{"formula": "ZnPdF6", "sg": "R-3", "xc": "r2SCAN+rVV10", "atomic volume [Å³ per atom]": 11.7, "expt.": "volume = 12.10 Å³/atom (diffraction)"}
{"formula": "PaHfS4", "sg": "C2/m", "xc": "r2SCAN+rVV10", "remark": "the magnetic order is undecided", "max. atomic moment [μ_B]": 0.68, "saturation magnetization [T]": 0.08, "magnitude of the spin polarisation P at the Fermi energy [%]": 86, "energy advantage of parallel spin alignment over the best alternative arrangement [meV per magnetic atom]": 3}
{"formula": "CsAuTe", "sg": "Pnma", "xc": "DFT-r2SCAN", "atomic volume [Å³ per atom]": 41.7, "expt.": "CsAuTe (Pmma): volume = 39.55 Å³/atom (diffraction)"}
{"formula": "V2SiS4", "sg": "Fd-3m", "xc": "DFT-r2SCAN", "density [g/cm3]": 3.48, "cohesive energy per atom [eV per atom]": 4.72}
{"formula": "K35F39", "sg": "P2/m", "case": "NSP calculation", "xc": "r2SCAN+rVV10", "density [g/cm3]": 2.43, "cohesive energy per atom [eV per atom]": 3.70}
{"formula": "PmAu4Zn2", "sg": "I4/mmm", "xc": "DFT-r2SCAN", "density [g/cm3]": 13.67, "energy relative to competing phases [meV per atom]": -42, "DOS at the Fermi level [per eV per atom]": 0.44}
{"formula": "FeSbO3", "sg": "P4mm", "xc": "PBE+U", "calculated Eg (direct) [eV]": 1.58}
{"formula": "ScRuSi", "sg": "Pnma", "xc": "DFT-r2SCAN", "shear modulus [GPa]": 58, "elastic modulus [GPa]": 154}